Calculated properties

HSEsol gives CsBaSb (P6_3/mmc) a calculated Eg of 0.93 eV. r²SCAN predicts that CuCo2Sn (P4/mmm) (remark: doubtful: it relaxed to a cell whose proportions differ from the given one's by over 8%) has a calculated Eg of 0.00 eV. HSE predicts that Zr2SiGe3 (Amm2) has a calculated Eg of 0.00 eV. HSEsol predicts that PdTeSe (P-3m1) (periodic 2/2 multilayer) has a calculated Eg of 0.00 eV. SCAN gives HgSnSe (Cmme) a calculated Eg of 0.00 eV. HSE predicts that NbMoCN (P-3m1) (periodic 2/2 multilayer) has a calculated Eg of 0.00 eV. HSE predicts that HfNbSe2Te2 (P3m1) has a calculated Eg of 0.00 eV. CAM-B3LYP predicts that BeMgCdSSe2 (Pmn2_1) (periodic 2/2 multilayer) has a calculated Eg of 5.57 eV. HSE gives YAgSi (P6_3/mmc) a calculated Eg of 0.00 eV. OFR2 predicts that manganese (Mn) (P6/mmm) has a calculated Eg of 0.00 eV. As measured, Mn (P4132) has a band gap of 0 eV (a metal, no gap). PBEsol+SOC predicts that Mn2Co2SiGe (P-6m2) (1 + 1 superlattice) has a calculated Eg of 0.00 eV. r²SCAN predicts that Rb2K2AgAuP2 (Pm) (periodic 2/2 multilayer) has a calculated Eg of 1.29 eV. HSEsol gives FrKAgAuTe2 (P3m1) (periodic 1/1 multilayer) a calculated Eg of 0.26 eV. HSE gives rock-salt cadmium selenide (remark: doubtful) a calculated Eg of 0.38 eV. In the lab, CdSe (hexagonal, P63mc) shows a band gap of 1.7 eV. HSE gives Rb2K2ZnCdPbSn (Cm) (periodic 1/1 multilayer) a calculated Eg of 0.47 eV. HSE03 gives MnVFeSi (F-43m) (periodic 1/1 multilayer) (remark: not the ground state; doubtful) a calculated Eg of 0.00 eV. OFR2 predicts that UNi4Sn (F-43m) has a calculated Eg of 0.00 eV. v2-sregTM predicts that AuSn4Sb (R-3m) has a calculated Eg of 0.00 eV. DFT-LDA predicts that La2Y2Mg2AlGa (P4mm) (periodic 1/1 multilayer) has a calculated Eg of 0.00 eV. r²SCAN predicts that GdYRu2Pd2 (Pmma) (periodic 2/2 multilayer) has a calculated Eg of 0.00 eV. HSE predicts that Cs3CuAgI (P4/mmm) (periodic 1/1 multilayer) (remark: doubtful: the gap is so narrow that the bands may be crossed or inverted) has a calculated Eg of 0.07 eV. HISS predicts that C15 TiCr2 has a calculated Eg of 0.00 eV. HSE gives PbGe5 (P2_1/m) a calculated Eg of 0.00 eV. r2SCAN+SOC predicts that YLu (P-6m2) (1 + 1 superlattice) has a calculated Eg of 0.00 eV. HSE gives Ge2AsP (Aem2) (periodic 4/4 multilayer) a calculated Eg of 0.00 eV. HSE12 gives MgPb2SnS4 (C2/m) a calculated Eg of 1.01 eV. MGGAC predicts that titanium diselenide (TiSe2) (R-3m) has a calculated Eg of 0.00 eV. Measurements on TiSe2 (1T, normal (undistorted) phase, P-3m1) find a band gap of 0.08 eV (single crystal, ARPES). r²SCAN predicts that Ru2BC (P-6m2) (periodic 1/1 multilayer) has a calculated Eg of 0.00 eV. WC gives magnesium selenide (MgSe) (P4_2/mnm) a calculated Eg of 2.49 eV. As measured, MgSe (zinc blende, F-43m) has a band gap of 4.05 eV (300 K). PBEsol+DMFT gives Y4Ru2Zn2BC (P4/mmm) (1 + 1 superlattice) a calculated Eg of 0.00 eV. DFT-LDA gives Mg2Ag2AsP (P4mm) (periodic 1/1 multilayer) a calculated Eg of 0.00 eV. MS1 gives CdPbZr6 (P4/nmm) (periodic 2/2 multilayer) a calculated Eg of 0.00 eV.